[PET-MAD-S 1.6+D3(BJ) (machine-learned potential)] GeSc2Se2Te2 [Imm2], -2% biaxial strain in the (001) plane: atomic volume = 25.4 Å³ per atom
[PBE+D3(BJ)] monoclinic ZrHf3S5Se3 [Pm, #6], [100] axis strained uniaxially by +4.5%: atomic volume = 23.3 Å³ per atom
[MACE-MPA-0 (machine-learned potential)] rhombohedral TaZrC2 [R-3m, #166], [0001] axis strained uniaxially by +2%: atomic volume = 12.1 Å³ per atom
[PBEsol] α-WO3 [P4/nmm, #129]: atomic volume = 13.9 Å³ per atom; vs experimental value: volume 13.83 Å³/atom (diffraction)
[PBE] trigonal SiC [P3m1, #156]: atomic volume = 10.9 Å³ per atom; vs experimental value: SiC (24-layer polytype, R3m): volume 10.37 Å³/atom (diffraction)
[PBEsol] B4N3P [Pmm2], +3.6% uniaxial strain along [010]: atomic volume = 7.4 Å³ per atom
[PBE] Pb2TiSnO6 [R3m]: atomic volume = 13.5 Å³ per atom
[PET-MAD-S 1.6+D3(BJ) (machine-learned potential)] tetragonal ZrHf3O8 [P-42m, #111], (001) in-plane biaxial strain of -1.2%: atomic volume = 10.9 Å³ per atom